Simulation summary

Crystal & Space group & System & Theory & Result & experiment \\
\hline
AuGa & Pnma & Ni substituting for Au, 1 in 16 & DFT-r2SCAN & lattice parameter a 6.073 angstrom; b-axis lattice constant 3.603 angstrom; unit-cell parameter c 6.358 angstrom; mean distance between the dopant and its 10 nearest neighbours 2.722 angstrom; relative variation of the volume per atom -1.966 % & - \\
wurtzite-derived WZn$_3$N$_4$ & - & - & DFT-HSE06 & lattice parameter a 6.539 angstrom; b-axis lattice constant 5.658 angstrom; unit-cell parameter c 5.316 angstrom & a = 6.56, b = 5.681, c = 5.324 Å (synchrotron powder XRD, on the paper's own axes) \\
In$_2$Zn$_2$O$_5$ & R3m, No. 160 & substitutional P impurity at the O site (P$_{O}$) (site 5 of 5), 1 out of 20 & DFT-r2SCAN & lattice parameter a 3.456 angstrom; unit-cell parameter c 34.76 angstrom; average distance from the impurity site to its closest neighbour 2.189 angstrom; relative variation of the volume per atom 3.285 % & - \\
Rh$_4$MgSr$_2$As$_3$ & C222, No. 21 & substitutional Ga impurity at the As site (Ga$_{As}$) (4-fold site), 1 out of 9 & DFT-r2SCAN & lattice parameter a 5.910 angstrom; b-axis lattice constant 5.911 angstrom; unit-cell parameter c 10.75 angstrom; mean distance between the dopant and its 4 nearest neighbours 2.580 angstrom; relative variation of the volume per atom 0.307 % & - \\
GaZnAuTi & Pmmm, No. 47 & substitutional Ag impurity at the Zn site (Ag$_{Zn}$), 1 out of 8 & DFT-r2SCAN & lattice parameter a 3.904 angstrom; b-axis lattice constant 3.925 angstrom; unit-cell parameter c 4.112 angstrom; mean distance between the dopant and its 12 nearest neighbours 2.846 angstrom; relative variation of the volume per atom 0.822 % & - \\
ZrSe$_2$ (zirconium diselenide) & P6$_3$mc, No. 186 & substitutional Sb impurity at the Se site (Sb$_{Se}$) (site 2 of 2), 1 out of 16 & r2SCAN+D3(BJ) & lattice parameter a 3.783 angstrom; unit-cell parameter c 12.60 angstrom; mean distance between the dopant and its 3 nearest neighbours 2.946 angstrom; relative variation of the volume per atom 0.389 % & - \\
Ga7P5Sb2 & Cm & - & DFT-r2SCAN & lattice parameter a 6.911 angstrom; b-axis lattice constant 11.97 angstrom; unit-cell parameter c 23.01 angstrom & - \\
CuAcOSe & P4/nmm, No. 129 & - & DFT-HSE06 & lattice parameter a 4.166 angstrom; unit-cell parameter c 9.001 angstrom; density 8.196 g/cm³; nearest-neighbor distance averaged over all atoms 2.494 angstrom; average distance between Se and its 4 nearest neighbours 2.537 angstrom & - \\
Ti$_5$Te$_4$ & I4/m, No. 87 & substitutional Cr impurity at the Ti site (Cr$_{Ti}$) (12-fold site), 1 out of 15 & DFT-r2SCAN & lattice parameter a 10.12 angstrom; unit-cell parameter c 3.801 angstrom; mean distance between the dopant and its 12 nearest neighbours 2.847 angstrom; relative variation of the volume per atom -0.351 % & - \\
ordered MgGe$_{0.5}$Si$_{0.5}$N$_2$ & Pmn2$_1$, No. 31 & - & DFT-HSE06 & lattice parameter a 6.128 angstrom; b-axis lattice constant 5.696 angstrom; unit-cell parameter c 5.077 angstrom; density 3.848 g/cm³; nearest-neighbor distance averaged over all atoms 1.833 angstrom; minimum distance between any two atoms 1.736 angstrom & - \\
Hf2FeIr2CuGa2 & P-4m2 & Zr substituting for Hf, 12.5% Zr & DFT-PBEsol & lattice parameter a 4.297 angstrom; unit-cell parameter c 6.395 angstrom; mean distance between the dopant and its 8 nearest neighbours 2.692 angstrom; relative variation of the volume per atom 0.274 % & - \\
Ag2GeSTe2 & Cm & - & DFT-r2SCAN & lattice parameter a 7.402 angstrom; b-axis lattice constant 13.21 angstrom; unit-cell parameter c 6.862 angstrom & - \\
Sn$_2$Te$_3$ & R-3m, No. 166 & - & r2SCAN+rVV10 & lattice parameter a 4.226 angstrom; unit-cell parameter c 30.79 angstrom; density 6.488 g/cm³; nearest-neighbor distance averaged over all atoms 2.990 angstrom; average spacing between neighboring layers 10.26 angstrom & - \\
Sc$_4$AsSe$_3$ & Cmmm, No. 65 & - & DFT-r2SCAN & lattice parameter a 7.771 angstrom; b-axis lattice constant 10.96 angstrom; unit-cell parameter c 3.864 angstrom; density 4.961 g/cm³; nearest-neighbor distance averaged over all atoms 2.699 angstrom; average distance between Se and its 6 nearest neighbours 2.767 angstrom & - \\
BiIn$_2$NaI$_6$ & R3, No. 146 & - & DFT-HSE06 & lattice parameter a 8.507 angstrom; unit-cell parameter c 21.52 angstrom & - \\
Mo$_3$TaS$_4$Se$_4$ & P1, No. 1 & substitutional As impurity at the Se site (As$_{Se}$) (site 3 of 4), 1 out of 8 & r2SCAN+D3(BJ) & lattice parameter a 3.286 angstrom; b-axis lattice constant 5.688 angstrom; unit-cell parameter c 12.90 angstrom; mean distance between the dopant and its 3 nearest neighbours 2.526 angstrom; relative variation of the volume per atom -0.908 % & - \\